[hybrid DFT (HSE06)] CoI2, sheet: net magnetic moment μ = 1.00 μB/atom
[MGGAC] Ti3VCrN5 (R3m), +1% biaxial strain in the (0001) plane: net magnetic moment μ = 0.33 μB/atom
[PBEsol+SOC] MnN2Se2 (P-3m1), (0001)-plane biaxial strain: +1.5%: net magnetic moment μ = 0.58 μB/atom
[PBEsol+SOC] FeY2O4 (I4/mmm): net magnetic moment μ = 0.36 μB/atom
[PBEsol+SOC] Co (R-3m): net magnetic moment μ = 1.59 μB/atom; vs experimental value: Co (P63/mmc): saturation moment per atom 1.715 μB (single crystal, Magnetic balance from -183 degC up)
[DFT (PBEsol)] FeTaB (Cmcm), 8 GPa: net magnetic moment μ = 0.62 μB/atom
[DFT (r2SCAN)] MnCaO2 (P4/mmm) (remark: not the ground state): net magnetic moment μ = 0.92 μB/atom
[vdW-DF2] TiFeLaBaO6 (I-4) (remark: not the ground state): net magnetic moment μ = 0.50 μB/atom
[DFT-LDA] MnLiTl2H6 (P-3m1), cell parameters taken from Cs2LiMnH6: net magnetic moment μ = 0.21 μB/atom
[DFT-LDA] Fe2Y4In3 (P2/m): net magnetic moment μ = 0.29 μB/atom
[rev-vdW-DF2] W2V2STe7 (P3m1), -1% biaxial strain in the (0001) plane: net magnetic moment μ = 0.14 μB/atom
[r2SCAN+rVV10] PdF2-type NiF2 (Pa-3), spins parallel: net magnetic moment μ = 0.67 μB/atom